* GaNa2F5 (space group P4/mmm): r²SCAN ΔEf -2.9 eV per atom
* SrTiIrGa (space group F-43m): DFT-LDA hole effective mass mh* harmonically averaged over directions 0.371 m0
* GaInAsBi (space group P3m1): LAK average DOS within approximately ±0.4 eV of the Fermi level 0.069 states/eV per atom
* MgY2Cu (space group P4mm): LAK average DOS within approximately ±0.2 eV of the Fermi level 1.178 states/eV per atom, mean Fermi velocity ⟨vF⟩ 3.316 10⁵ m/s
* Al2CdSiN4 (space group I-42m), pressurized to 10 GPa: DFT-LDA mean atomic volume 10 Å^3/atom
* AlGaNiRu (space group Pmmm): HSE average DOS within approximately ±0.2 eV of the Fermi level 0.161 states/eV per atom, mean Fermi velocity ⟨vF⟩ 8.254 10⁵ m/s, Hill shear modulus 114.7 GPa, Hill Young's modulus EH 289.9 GPa, polycrystalline Poisson's ratio ν (Hill average) 0.264, longitudinal wave velocity of the polycrystalline aggregate 6.496 km/s
* Ti3Mo2Ni (space group P4/mmm): GGA-PBEsol elastic stiffness constant C33 282.3 GPa, elastic stiffness constant C44 26.74 GPa, free-carrier plasma energy averaged over all directions 5.216 eV, ωp (basal plane) 5.626 eV, unscreened plasma frequency along c 4.280 eV, direction-averaged ρλ 7.475 10⁻¹⁶ Ω m²
* AlIn2N3 (space group P3m1): r²SCAN (remark: without LO-TO splitting) highest Γ-point phonon frequency 756 cm^-1
* indium antimonide (space group Cmc21): r2SCANh theoretical Eg 0.4 eV; vs experiment: InSb (zincblende, F-43m): band gap 0.17 eV (300 K)
* AlBiS3 (space group P21/m): r²SCAN (remark: doubtful) electron band mass 0.70 m0
* KHI2 (space group I4/mcm): SevenNet-0 (machine-learned potential) minimum optical phonon frequency ω_min at the Γ point (imaginary modes negative) -1102 cm^-1
* SbF3 (space group Cmcm): r²SCAN (remark: doubtful: two programs disagree under PBEsol) b-axis lattice constant 8.568 Å, lattice parameter c 7.691 Å, average distance d_avg from Sb to the 9 nearest atoms 2.483 Å
* Fe2RuOsSr2Si4 (space group C222): GGA-PBEsol (remark: not the ground state) bulk modulus K 92 GPa
* strontium trisulfide (space group Aea2): vdW-DF3-opt2 ΔEf -1.2 eV per atom
* TiP2O6F2 (space group P-3m1), +1.5% biaxial strain in the (0001) plane: rVV10 total energy per atom referenced to zero strain 4.204 meV/atom, mean in-plane stress σ∥ (positive = tensile) 3.450 GPa
* rhombohedral barium bismuthate, under +3.38% shear between [1-100] and [0001]: GGA-PBEsol (remark: doubtful: the cells may differ in a second way, such as a distortion that only some of them made, so their differences needn't come from the stated change; without LO-TO splitting) highest Γ-point phonon frequency 482 cm^-1; vs experiment: unstrained BaBiO3 (monoclinic distorted perovskite, C2/m): highest zone-centre phonon 570 cm⁻¹ (Raman scattering)
* PdMoZr2 (space group P4/mmm), fixed Ti2MoPd cell: HISS average DOS within approximately ±0.2 eV of the Fermi level 0.393 states/eV per atom, mean Fermi velocity ⟨vF⟩ 4.184 10⁵ m/s
* Zr3Te3SSe2 (space group Cm): rVV10 mean atomic volume 29 Å^3/atom
* SiSSe (space group Ima2), +2% biaxial strain parallel to (010): rVV10 (remark: doubtful: it relaxed to a cell whose proportions differ from the given one's by over 8%) total energy per atom referenced to zero strain 3.301 meV/atom, mean in-plane stress σ∥ (positive = tensile) 1.002 GPa
* ZnAuTiSi (space group Pmmm): HSE theoretical Eg 0.0 eV
* TiAg4Te4 (space group I-42m), -4.5% biaxial strain parallel to (110): r²SCAN (remark: without LO-TO splitting) highest Γ-point phonon frequency 273 cm^-1
* calcium metavanadate (space group C2/m): GGA-PBEsol theoretical Eg 2.8 eV
* SnBaNa2Cl6 (space group R3): GGA-PBEsol elastic stiffness constant C33 20.33 GPa, elastic stiffness constant C44 8.68 GPa, polycrystalline Poisson's ratio ν (Hill average) 0.344, longitudinal wave velocity of the polycrystalline aggregate 3.047 km/s, vt (polycrystal) 1.486 km/s, Debye temperature derived from elastic moduli 162.3 K
* BSi2As (space group I-42d), +1% biaxial strain parallel to (100): DFT-LDA minimum optical phonon frequency ω_min at the Γ point (imaginary modes negative) 149.7 cm^-1